Simulation summary

Compound	Symmetry	Theory	Theoretical Eg (direct) [eV]	experiment
rock-salt BaS	Fm-3m	HSE06@PBE	3.183	smallest direct gap = 3.94 eV (NaCl type, single crystal, 2 K, direct gap at X point)
4H-CdI2	P63mc	HSE06	3.295	smallest direct gap = 3.8 eV (at an unstated temperature, by optical reflectivity, on a single crystal)